Calculated properties

CsLiPdF6 (P312); r2SCAN+D3(BJ)-ATM (remark: doubtful); mean electron mass: 4.88 m_e
Ga2S2Te (No. 9), +1.5% uniaxial strain along [100]; HSE06 (remark: doubtful: two programs disagree under PBEsol); mean distance to the nearest neighbour: 2.321 Å; shortest distance from S to its first shell of neighbours: 2.218 Å
K3ZnF6 (P-1); r2SCAN; lowest optical phonon at the zone centre (negative if imaginary): 45.04 cm⁻¹
Mg2Pd2Al (No. 71), +0.5% uniaxial strain along [001]; LDA; volume: 16.8 Å³/atom
zinc silicon nitride (No. 156); PET-MAD-S 1.6 (machine-learned potential); energy of formation: -0.68 eV/atom
AgGaGeSeS3 (No. 1); PET-OMat-S+D3(BJ) (machine-learned potential); volume: 22.8 Å³/atom
ZrMn4Cu (No. 216); SevenNet-l3i5 (machine-learned potential); bulk modulus: 200 GPa
PbCr2I6 (C2/m); r2SCAN+rVV10; mean distance from the Cr site to its 6 nearest neighbours: 2.894 Å
V2SiMoC4 (No. 156), -1.5% biaxial strain in the (0001) plane; r2SCAN; density of states within about 0.2 eV of the Fermi level: 0.461 states/eV per atom; energy relative to the unstrained cell: 5.100 meV/atom; mean in-plane stress, positive in tension: -4.879 GPa
ordered Ge0.125Si0.875C (No. 160); PBEsol (remark: without LO-TO splitting); top optical phonon: 930 cm-1
Hf6N2O (P-31m), at 7.5 GPa; r2SCAN; volume: 14.7 Å³/atom
SrTiSb (No. 139), +1% biaxial strain in the (110) plane; HSE06; computed band gap: 0.00 eV
15R-zinc sulfide (No. 160), +1.6% biaxial strain in the (0001) plane; r2SCAN; strain normal to the (0001) plane: -0.934 %
HfAuCu4 (F-43m); optB88-vdW (remark: doubtful: it includes the strain energy of another functional's geometry); energy of formation: -0.25 eV/atom
MnFe5 (No. 216), at 5 GPa; OFR2; net moment: 2.38 μB/atom
anatase titanium dioxide (No. 141); HLE17; computed smallest direct gap: 2.488 eV; vs lab value: smallest direct gap 3.5 eV (anatase)
ordered BaLaAgSe0.5S2.5 (No. 8); PBEsol (remark: without LO-TO splitting); top optical phonon: 299 cm-1
B19 VPt, +1.6% uniaxial strain along [010]; optB88-vdW; volume: 14.4 Å³/atom; vs lab value: unstrained VPt (P4/mmm): volume 14.08 Å³/atom (diffraction)
MgZn2O3 (No. 156), +2% biaxial strain in the (0001) plane; PBEsol; volume: 12.1 Å³/atom
Ag8B3C (No. 221); HSE06 (remark: doubtful: it includes the strain energy of another functional's geometry); energy of mixing from Ag2B and Ag2C in the Fm-3m structure: -5.830 meV/atom
Ta2Nb7 (C2/m), +2% biaxial strain in the (100) plane; PBEsol (remark: without LO-TO splitting); top optical phonon: 199 cm-1
fluorite-type strontium fluoride, started as fluorite; HSE06+BSE; binding energy of the lowest direct exciton: 1.414 eV; energy of the lowest bright exciton: 7.663 eV; refractive index at 589 nm with excitons: 1.568; vs lab value: refractive index 1.413 (single crystal, at 5000 nm)
Zr6GaSi (No. 200); r2SCAN; density of states within about 0.2 eV of the Fermi level: 1.176 states/eV per atom
B5N3AsP (No. 38); HISS+SOC; computed band gap: 0.00 eV
ordered Ba0.25Sr0.75LiSb (No. 12); BLYP; volume: 30.7 Å³/atom
BaCuO2 (Cmmm); MS-B86bl; density of states within about 0.4 eV of the Fermi level: 0.195 states/eV per atom
CsVSe2 (C2/c); PBEsol+SOC; density of states within about 0.2 eV of the Fermi level: 0.636 states/eV per atom; largest spin moment on one atom: 0.718 μB; largest orbital moment on one atom, in size: 0.004 μB
beta-cristobalite aluminum phosphate (No. 216); PBEsol; energy of formation: -2.72 eV/atom; vs lab value: AlPO4 (berlinite, P3121): formation enthalpy -1692 kJ/mol (298 K)
YIrGa5 (P4/mmm); MS2; density of states within about 0.2 eV of the Fermi level: 0.271 states/eV per atom
Al7N4Sb3 (R3m); SevenNet-0 (machine-learned potential); energy of formation: -0.60 eV/atom
Zr4W (No. 2); LDA; density of states within about 0.4 eV of the Fermi level: 1.265 states/eV per atom
ordered InP0.25As0.75 (No. 156); r2SCAN; density: 5.342 g/cm³; mean distance to the nearest neighbour: 2.611 Å; lattice constant a: 4.274 Å; lattice constant c: 14.05 Å; mean distance from the In site to its 4 nearest neighbours: 2.623 Å